scandium aluminum nitride (Sc₅AlN₆) (space group C2/m)
functional: MACE-MPA-0 (machine-learned potential)
bulk modulus: 209 GPa

platinum gold germanide (PtAuGe₂) (space group Pnnm)
functional: SevenNet-l3i5 (machine-learned potential)
bulk modulus: 111 GPa

GaAlPSb (space group Pmm2)
functional: DFT-PBE
bulk modulus: 60 GPa

rocksalt indium nitride (space group Fm3̄m), on the lattice of ScN
functional: MACE-MPA-0 (machine-learned potential)
bulk modulus: 321 GPa
measured: InN (rock-salt, Fm-3m): bulk modulus = 163 GPa (high-pressure phase, zero-pressure value, energy-dispersive XRD)

Sc4YN5 (space group Immm)
functional: DFT (r2SCAN)
bulk modulus: 201 GPa

wurtzite InP (space group P63mc)
functional: DFT-PBEsol
bulk modulus: 67 GPa
measured: InP (cubic, F-43m): bulk modulus = 71 GPa

L12 AuAg3 (space group Pm-3m), on the lattice of MgAg3
functional: CHGNet 0.3.0 (machine-learned potential)
bulk modulus: 79 GPa

gallium aluminum arsenide (Ga₂AlAs₃) (space group P3m1)
functional: PBEsol+D3(BJ)
bulk modulus: 74 GPa

titanium nitride
functional: DFT-PBE
bulk modulus: 280 GPa
measured: bulk modulus = 282 GPa (powder, radial X-ray diffraction in a diamond-anvil cell at 54.7 degrees)

Y₂PN (space group P4/mmm)
functional: optB88-vdW
bulk modulus: 109 GPa

beryllium selenate (space group I4̄)
functional: DFT-PBEsol
bulk modulus: 30 GPa

SnSi₄Ge₅ (space group R3m)
functional: MACE-MPA-0 (machine-learned potential)
bulk modulus: 69 GPa

intermetallic Li₃Pb (space group Fm3̄m), on the lattice of Li3Ge
functional: DFT-PBEsol
bulk modulus: 60 GPa

3R-copper indium oxide
functional: PBE+D3(BJ)
bulk modulus: 121 GPa

cadmium magnesium fluoride (CdMgF₄) (space group Cmmm)
functional: DFT-PBEsol
bulk modulus: 93 GPa

YScAl4N6 (space group Cm)
functional: PET-OMAD-S (machine-learned potential)
bulk modulus: 171 GPa